PdY2 (I4/mmm, No. 139) by r2SCAN -> reflectivity for light of wavelength 450 nm 47 %, reflectivity for light of wavelength 550 nm 53 %, reflectivity for light of wavelength 633 nm 56 %, reflectivity for light of wavelength 650 nm 57 %
NbCa2Li3O6 (C2/m, No. 12) by r2SCAN -> energy above hull (E_hull) 48 meV/atom, cohesive energy 5.48 eV atom⁻¹, crystallographic density Dx 3.52 g/cm^3
Hg2Cs3F7 (I4/mmm, No. 139) by r2SCAN -> splitting of the top two valence bands 0.00 eV
Co6Hf5Mg (Immm, No. 71) by r2SCAN -> E_f -0.35 eV atom⁻¹
RbLi6BiO6 (R-3m) by r2SCAN -> electron density-of-states effective mass 0.53 m_e, Nc at 300 K 9.6e+18 cm⁻³, E_CB2 − E_CB1 4.55 eV, mh* 1.7 m_e, m*_DOS,h 4.3 m_e, valence band effective density of states Nv at 300 K 2.3e+20 cm⁻³
Au3Ba2P (Pmm2, No. 25) by r2SCAN -> elastic tensor component C11 76.9 GPa, elastic tensor component C12 32.3 GPa, elastic tensor component C13 34.8 GPa, elastic tensor component C22 110 GPa, elastic tensor component C23 53.6 GPa, elastic tensor component C33 103 GPa
C2H4CdN8O2 (P-1, No. 2) by r²SCAN+rVV10 -> average volume per atom 10.0 Å^3/atom; vs lab value: volume = 10.34 Å³/atom (153 K, diffraction)
AuPd2La3 (R-3c, No. 167) by r2SCAN -> La 5d electron count per atom (filled states) 2.0, lanthanum 5d band centre (filled states only, Fermi level at zero) -2.12 eV, La 4f electron count per atom (filled states) 0.2, lanthanum 4f band centre (filled states only, Fermi level at zero) -2.25 eV, Pd 4d electron count per atom (filled states) 9.2, palladium 4d band centre (filled states only, Fermi level at zero) -3.55 eV
Zr4C3Sb (P63/mmc, No. 194) by r2SCAN -> antimony 5p band centre (filled states only, Fermi level at zero) -3.68 eV
ScSn5 (Cmmm) by r2SCAN -> Sc 3d electron count per atom (filled states) 1.9, scandium 3d band centre (filled states only, Fermi level at zero) -1.82 eV, Sn 5s electron count per atom (filled states) 1.6, tin 5s band centre (filled states only, Fermi level at zero) -6.75 eV, Sn 5p electron count per atom (filled states) 2.5, tin 5p band centre (filled states only, Fermi level at zero) -3.23 eV
Al5CuCoLa (Imm2, No. 44) by r2SCAN -> shear modulus of elasticity 63.6 GPa, Young modulus 157 GPa, Poisson ratio 0.23, crystallographic density Dx 4.78 g/cm^3, inverse volume compressibility 96.9 GPa, Ranganathan–Ostoja-Starzewski anisotropy index 0.22
ZnCaBaTe3 (Cmcm, No. 63) by r²SCAN+rVV10 -> electron density-of-states effective mass 0.45 m_e, Nc at 300 K 7.6e+18 cm⁻³, E_CB2 − E_CB1 0.26 eV, mh* 0.59 m_e, m*_DOS,h 0.70 m_e, valence band effective density of states Nv at 300 K 1.5e+19 cm⁻³
AgCaF3 (Cmmm, No. 65) by r2SCAN (remark: elastically unstable) -> elastic tensor component C11 107 GPa, elastic tensor component C12 51.5 GPa, elastic tensor component C13 34.8 GPa, elastic tensor component C22 69.5 GPa, elastic tensor component C23 34.0 GPa, elastic tensor component C33 87.5 GPa
K3SnHF8 (C2/c, No. 15) by r2SCAN -> K 3p electron count per atom (filled states) 6.0, mean energy of the filled potassium 3p states measured from the valence band edge -8.96 eV, Sn 5s electron count per atom (filled states) 0.5, mean energy of the filled tin 5s states measured from the valence band edge -5.07 eV, Sn 5p electron count per atom (filled states) 0.7, mean energy of the filled tin 5p states measured from the valence band edge -2.81 eV
V8C3N2 (C2/m, No. 12) by r2SCAN -> imaginary dielectric function ε2 (interband only) at 3 eV 15, imaginary dielectric function ε2 (interband only) at 5 eV 10
CsBC4N4 (I41/a, No. 88) by HSE06 -> theoretical direct band gap 7.95 eV, theoretical band gap with SOC 7.92 eV